Calculated properties

VKCl6 [R-3, rhombohedral] (lattice fixed to that of RbVCl6) was studied in GGA-PBEsol, where its lowest Γ-point phonon frequency excluding acoustic modes (imaginary reported as negative) equals 36.23 cm^-1.

cesium hexachloroniobate(V) (CsNbCl6) [R-3, rhombohedral] was studied in GGA-PBEsol, where its lowest Γ-point phonon frequency excluding acoustic modes (imaginary reported as negative) equals 43.04 cm^-1, its average high-frequency dielectric constant equals 3.597, its zero-frequency electronic refractive index (directional average) equals 1.897 and its birefringence Δn (ne − no) equals 0.024.

Within PET-OMAD-S (machine-learned potential), Zr3Mo2Ti3C8 [P3m1, trigonal] is found to have a lowest Γ-point phonon frequency excluding acoustic modes (imaginary reported as negative) of 40.95 cm^-1.

GeSi5N8 [F-43m, cubic] (uniaxially strained by +0.8% along [111]) was studied in GGA-PBEsol, where its lowest Γ-point phonon frequency excluding acoustic modes (imaginary reported as negative) equals 280.4 cm^-1, its average κL at 300 K equals 76.11 W/mK, its lattice contribution to the thermal conductivity normal to the c axis at 300 K equals 75.75 W/mK, its c-axis lattice thermal conductivity at 300 K equals 76.82 W/mK and its Tr(κL)/3 at 300 K with zero isotopic mass variance equals 80.98 W/mK.

RhLiRb2Br6 [P-3m1, trigonal] was studied in GGA-PBEsol, where its lowest Γ-point phonon frequency excluding acoustic modes (imaginary reported as negative) equals 25.39 cm^-1, its average high-frequency dielectric constant equals 3.786 and its zero-frequency electronic refractive index (directional average) equals 1.946.

Au2YGe2 [I4/mmm, tetragonal] (6 GPa) was studied in HSEsol, where its lowest Γ-point phonon frequency excluding acoustic modes (imaginary reported as negative) equals 49.68 cm^-1.

Within PET-MAD-S 1.6 (machine-learned potential), Ti3GeN2 [P63/mmc] is found to have a lowest Γ-point phonon frequency excluding acoustic modes (imaginary reported as negative) of 71.63 cm^-1.

Within AM05+U, Zn4SSe2Te [I-42m] is found to have a lowest Γ-point phonon frequency excluding acoustic modes (imaginary reported as negative) of 71.78 cm^-1.

Within MACE-MPA-0 (machine-learned potential), Ta2CB [P-6m2, hexagonal] is found to have a lowest Γ-point phonon frequency excluding acoustic modes (imaginary reported as negative) of 114.1 cm^-1.

IrZnF6 [R-3, rhombohedral] was studied in MACE-MPA-0 (machine-learned potential), where its lowest Γ-point phonon frequency excluding acoustic modes (imaginary reported as negative) equals 98.96 cm^-1.

Within r2SCAN meta-GGA, ZnMgSeS [I41md, tetragonal] is found to have a lowest Γ-point phonon frequency excluding acoustic modes (imaginary reported as negative) of -69.12 cm^-1.

In experiments on unstrained Cu2ZnSnS4 (I-42m), the thermal conductivity is 3 W/(m K) (300 K, measured total conductivity of a poor electrical conductor). Within r2SCAN meta-GGA, stannite CZTS (uniaxially strained by +3% along [100]) is found to have a lowest Γ-point phonon frequency excluding acoustic modes (imaginary reported as negative) of 73.00 cm^-1, an average κL at 300 K of 9.217 W/mK, a lattice contribution to the thermal conductivity normal to the c axis at 300 K of 9.704 W/mK, a c-axis lattice thermal conductivity at 300 K of 8.243 W/mK and a Tr(κL)/3 at 300 K with zero isotopic mass variance of 9.324 W/mK.